{"compound": "Pt6InGa5", "space_group": "P6/mmm", "method": "DFT-r2SCAN", "magnetic moment [Bohr magnetons per atom]": 0.00}
{"compound": "MgMn₈Al₅S", "space_group": "I4/mmm", "method": "DFT-r2SCAN", "largest site-resolved magnetic moment [μB]": 3.20, "μ_0M_s [T]": 0.00, "absolute spin polarisation at the Fermi level [%]": 0.00}
{"compound": "GaS", "space_group": "R3m", "method": "DFT-r2SCAN", "volume [Å3/atom]": 22.6, "lab value": "GaS (P63/mmc): volume 21.57 Å³/atom (diffraction)"}
{"compound": "MgCdSn₂As₄", "space_group": "I4̄", "system": "germanium incorporated on the arsenic sublattice (Ge_As)", "method": "the study of a defect (r2SCAN+rVV10, against HSE06's band edges)", "defect formation energy (DFE) with EF at the center of the band gap, under defect-favoring growth conditions [eV]": 1.22}
{"compound": "GdBi5MnGe5Te15", "space_group": "Cm", "method": "r2SCAN+rVV10", "theoretical band gap [eV]": 0.99}
{"compound": "metallic silver (Ag)", "space_group": "Pm3̄n", "method": "r2SCAN+rVV10", "formation energy from the elements [eV per atom]": 0.10}
{"compound": "(0001)-oriented (H₃O)CdCl₂F surface", "space_group": "P3̄m1", "method": "HSE06, as a correction to r2SCAN+rVV10", "HSE06 ionisation potential (IP) [eV]": 8.85, "EA (HSE06, most stable surface) [eV]": 3.81}
{"compound": "NbSe₃Br", "space_group": "C2/m", "method": "r2SCAN+rVV10", "average surface energy γ_avg of the Wulff particle [J/m^2]": 0.19, "percentage area of the main crystallographic form in the equilibrium habit [%]": 33, "flatness of the crystal's equilibrium form": 1.42, "Wulff shape elongation": 1.7, "sphericity Ψ of the equilibrium particle shape": 0.85, "energy of formation of a 5 nm nanocrystal [eV per atom]": -0.695}
{"compound": "(001)-oriented AcSnGe surface", "space_group": "Imma", "method": "DFT-r2SCAN", "workfunction [eV]": 4.26}
{"compound": "TiGe₂O₆", "space_group": "Pbcn", "method": "DFT-r2SCAN", "K0 [GPa]": 235}
{"compound": "MgCuAl₂", "space_group": "Cmcm", "method": "DFT-r2SCAN", "magnetic moment [Bohr magnetons per atom]": 0.00}
{"compound": "KLaZn₂Sb₂O", "space_group": "P4/nmm", "method": "r2SCAN+rVV10", "ρ [g/cm³]": 5.69, "decomposition energy ΔEd (compound minus competing phases) [meV atom⁻¹]": 42, "cohesive energy [eV per atom]": 3.72, "total DOS at the Fermi energy [per eV per atom]": 0.05}